Computed values

- In4GeSb2Te (I-42m): r2SCAN cell volume per atom 34.0 Å^3/atom
- GeP4S7 (P-3m1): HSE06+D3 cell volume per atom 17.2 Å^3/atom
- Sc5Se5S2 (C2/m): r2SCAN cell volume per atom 21.3 Å^3/atom
- SrZnOS (P63mc): r2SCAN cell volume per atom 19.2 Å^3/atom
- TiRh3 (Pm-3m): r2SCAN cell volume per atom 13.9 Å^3/atom [experimental value: volume = 13.96 Å³/atom (diffraction)]
- Rb2Au3In (Pmma): r2SCAN cell volume per atom 29.0 Å^3/atom
- Ir7Dy4Ge6 (Im-3m): r2SCAN cell volume per atom 17.1 Å^3/atom
- ScRh4In3 (I4/mmm): r²SCAN+rVV10 cell volume per atom 16.2 Å^3/atom
- GaFeTa4 (P4/mmm): r2SCAN cell volume per atom 16.4 Å^3/atom
- anti-PbCl2-type Rb2S: r²SCAN+rVV10 cell volume per atom 34.1 Å^3/atom [experimental value: Rb2S (Fm-3m): volume = 37.31 Å³/atom (diffraction)]
- ordered GeSe0.75S0.25 (P-1): r²SCAN+D4 cell volume per atom 23.3 Å^3/atom
- HfScSb (P4/nmm): r2SCAN cell volume per atom 22.9 Å^3/atom
- Pt3Pr7 (P63mc): r2SCAN cell volume per atom 29.8 Å^3/atom
- Hf2Te (C2/m): PBEsol cell volume per atom 23.2 Å^3/atom
- RuHf6Sb2 (P-62m): r2SCAN cell volume per atom 21.0 Å^3/atom
- Cs7O2I3 (Cmmm): r²SCAN+rVV10 cell volume per atom 40.4 Å^3/atom
- La3Ca2N4 (C2/m): optB86b-vdW cell volume per atom 19.6 Å^3/atom
- Na2ZnSiTe4 (I-42m): r²SCAN+rVV10 cell volume per atom 27.9 Å^3/atom
- Nb6Li3O11 (P-3m1): r2SCAN cell volume per atom 11.6 Å^3/atom
- TaO (Pm-3m): PBEsol cell volume per atom 12.3 Å^3/atom [experimental value: TaO (Fm-3m): volume = 10.81 Å³/atom (diffraction)]
- AlFeNb6 (Pm-3): r2SCAN cell volume per atom 17.0 Å^3/atom
- ordered MgSe0.2S0.8 (R-3m): HSE06 cell volume per atom 18.1 Å^3/atom
- CuAl2Se4 (I-4): r²SCAN+rVV10 cell volume per atom 23.2 Å^3/atom
- Nb3O (R-3c): r²SCANh cell volume per atom 14.8 Å^3/atom
- VZrSi (P4/nmm): r2SCAN cell volume per atom 16.3 Å^3/atom [experimental value: volume = 16.41 Å³/atom (diffraction)]
- Sb2Te3 (Pnma): r²SCAN+rVV10 cell volume per atom 33.7 Å^3/atom [experimental value: Sb2Te3 (R-3m): volume = 31.97 Å³/atom (302 K, diffraction)]
- AgIn3Sb2Te2 (P-4m2): r2SCAN cell volume per atom 34.7 Å^3/atom
- Lu2SeS2 (Immm): HSE06+D3 cell volume per atom 24.7 Å^3/atom
- LaGaTe2 (P21/m): r²SCAN+rVV10 cell volume per atom 29.4 Å^3/atom
- CaAl2O4 (P21): r²SCAN+rVV10 cell volume per atom 12.6 Å^3/atom [experimental value: CaAl2O4 (P21/c): volume = 12.76 Å³/atom (diffraction)]
- ZnBeSi2P4 (I-42m): HSE06 cell volume per atom 17.7 Å^3/atom
- olivine-type Mn2SiS4 (Pnma): r2SCAN cell volume per atom 19.7 Å^3/atom [experimental value: volume = 20.00 Å³/atom (diffraction)]